MnB2 (P6/mmm): theory against experiment

Bulk modulus
- calculated, GGA-PBEsol: 260 GPa
- experiment: 169.9 GPa (powder, X-ray diffraction in a diamond anvil cell)

Density
- calculated, revTPSS: 5.66 g/cm³
- calculated, GGA-PBEsol: 5.71 g/cm³
- experiment: 5.37 g/cm³ (X-ray density)

Formation energy
- calculated, optB88-vdW: -0.281 eV/atom
- calculated, PET-OMat-S (machine-learned potential): -0.284 eV/atom
- calculated, revTPSS: -0.381 eV/atom
- calculated, MS0: -0.289 eV/atom
- calculated, GGA-PBEsol: -0.318 eV/atom
- experiment: -63.4 kJ/mol, or -0.219 eV per atom (formation enthalpy, at 298 K, by high-temperature solution calorimetry)
- experiment: -94.2 kJ/mol, or -0.325 eV/atom (formation enthalpy, 298 K)

Band gap
- calculated, rVV10+SOC: 0.00 eV
- calculated, WC: 0.00 eV
- calculated, GGA-PBE: 0.00 eV
- calculated, mTASK: 0.00 eV
- calculated, MS0: 0.00 eV
- calculated, r²SCAN: 0.00 eV
- calculated, LDA: 0.00 eV
- calculated, SOGGA11: 0.00 eV
- calculated, optB88-vdW: 0.00 eV
- calculated, HSE: 0.00 eV
- calculated, PBEsol+DMFT: 0.00 eV
- calculated, vdW-DF-cx+SOC: 0.00 eV
- calculated, vdW-DF2: 0.00 eV
- calculated, GGA-PBEsol: 0.00 eV
- experiment: 0 eV (a metal, no gap)

Net moment
- calculated, optB88-vdW: 0 μB/atom
- calculated, GGA-PBEsol: 0 μB/atom
- calculated, LDA: 0 μB/atom
- calculated, GGA-PBE: 0 μB/atom
- calculated, MS0: 0 μB/atom
- calculated, rSCAN: 0 μB/atom
- calculated, vdW-DF-cx+SOC: 0 μB/atom
- calculated, WC: 0 μB/atom
- calculated, r2SCAN+rVV10: 0 μB/atom
- calculated, mTASK: 0 μB/atom
- calculated, r2SCAN+SOC: 0 μB/atom
- calculated, AM05: 0 μB/atom
- calculated, HSE: 0 μB/atom
- calculated, r²SCAN: 0 μB/atom
- experiment: 0.0833 μB (saturation moment per atom, AlB2 type, bulk magnetic measurements)